DFT results

At the rMS-RPBEl level, a TiTaWAl(110) slab [F-43m] (9.0 Å thick) shows a work function of 4.5 eV. According to r2SCAN+rVV10+SOC, Mg substituting for Ag in AgCu4Bi [F-43m] (1 in 4) (remark: doubtful) has a density of states within about 0.4 eV of the Fermi level of 0.244 states/eV per atom. At the DFT-PBEsol level, WRh3 [P6_3/mmc] shows a volume of 14 Å³ per atom. Measurements on it find a volume of 14.00 Å³/atom (diffraction). At the DFT-PBEsol level, a neutral vacant oxygen site (next to 2 Ni and 1 Te) in Ag3Ni3TeO8 [C2/m] (supercell size: 30 atoms) shows a density of states within about 0.4 eV of the Fermi level of 0.377 states/eV per atom, a net spin moment of the cell of 6.004 μB and a largest spin moment on one atom of 1.465 μB. According to DD-r2SCANH, a neutral vacant calcium site in calcium hexafluorosilicate [R-3] (supercell size: 32 atoms) (remark: doubtful: the run may have ended in a false, metastable or unconverged electronic or spin state) has a theoretical widest gap near the Fermi level of 10.22 eV, a theoretical gap between filled and empty levels of 0.000 eV and a largest spin moment on one atom of 0.260 μB. At the rev-vdW-DF2 level, a neutral S-on-Te antisite in MoWS2Te2 [P-6m2] (24-atom cell) shows a mean outward shift of the defect site's first shell of neighbours of -0.050 Å and a largest shift of a host atom of 0.053 Å. According to DFT (LDA), an isolated sheet of Mo2SSe2Te [Cm] (2 layers thick) (remark: doubtful) has an electron affinity of 4.2 eV. According to DFT-PBEsol, TiZnIn2 [P4/mmm] has a density of states within about 0.4 eV of the Fermi level of 0.411 states/eV per atom. According to DFT-r2SCAN, a neutral vacant oxygen site (site 3 of 3) in SrZnB2O5 [C2] (supercell size: 27 atoms) has a theoretical widest gap near the Fermi level of 3.738 eV and a theoretical gap between filled and empty levels of 3.738 eV. According to DFT-r2SCAN, Sr6Pt2Au [P-31m] has a volume of 39 Å³ per atom. According to CAM-B3LYP+SOC, a neutral vacant tellurium site (site 4 of 5) in Ge2Sb4S3Te5 [Cm] (supercell size: 42 atoms) has a theoretical widest gap near the Fermi level of 1.194 eV and a theoretical gap between filled and empty levels of 1.194 eV. At the DFT-HSE06 level, Co4Al3Ga5 [P-43m] shows a density of states within about 0.4 eV of the Fermi level of 0.448 states/eV per atom.